Computed values

formula & symmetry & system & theory & remark & theoretical E$_{gap}$ [eV] & experiment \\
\hline
MgMnSe$_2$ & P$\bar{4}$m2 & - & GW (G0W0@r2SCAN) & - & 2.57 & - \\
MgGa$_2$SiAs$_4$ & I$\bar{4}$2m & - & vdW-DF3-opt2 & - & 0.63 & - \\
RuPS(100) surface & P2$_1$/c & t$_{film}$ = 16.0 Å & HISS+SOC & - & 1.19 & - \\
SrMg$_5$S$_6$ & C2/m & - & ωB97X & - & 9.09 & - \\
La$_3$Pd$_2$NiSn$_3$(10$\bar{1}$0) surface & P$\bar{6}$2m & t$_{film}$ = 13.1 Å & HSE12s & - & 0.00 & - \\
La$_5$In$_3$(100) surface & I4/mcm & t$_{film}$ = 12.7 Å & HSE06 hybrid DFT & - & 0.00 & - \\
MnS$_6$F$_2$ & C2/m & freestanding sheet, 1-layer & HSE12s & not the ground state & 2.94 & - \\
tetragonal RuY$_{2}$F$_{2}$ & I4/mmm & (100) surface plane, 3.5 Å thin film & PBEsol+DMFT & - & 0.00 & - \\
LaRuIrP$_2$(100) surface & P4/nmm & t$_{film}$ = 8.4 Å & HSE06 hybrid DFT & - & 0.00 & - \\
SnPtS$_3$Se & Cm & - & HISS+SOC & - & 2.07 & - \\
NiFe$_2$Se$_4$ & - & (001) surface slab, roughly 10 angstroms thick & r2SCAN meta-GGA & doubtful & 0.00 & - \\
barium molybdate(001) surface & P2$_1$/m & t$_{film}$ = 14.9 Å & r2SCAN meta-GGA & - & 4.40 & bulk BaMoO4 (scheelite, I41/a): optical gap = 4.3 eV (powder, solid-state synthesis at 900 C, crystallite size 154 nm, UV-Vis absorption) \\
Hf$_2$SnSe$_6$ & C2/m & - & optB88-vdW & - & 0.00 & - \\
CdClI & P2$_1$/m & freestanding sheet, layer count 2 & HISS & - & 4.15 & - \\
MgAl$_2$GeO$_6$(110) surface & C2/c & t$_{film}$ = 12.5 Å & HISS & - & 4.54 & - \\
titanium ditelluride & P6$_3$mc & freestanding sheet, layer count 2 & LDA (VWN) & - & 0.00 & bulk TiTe2 (P-3m1): band gap = 0 eV (metallic, no gap) \\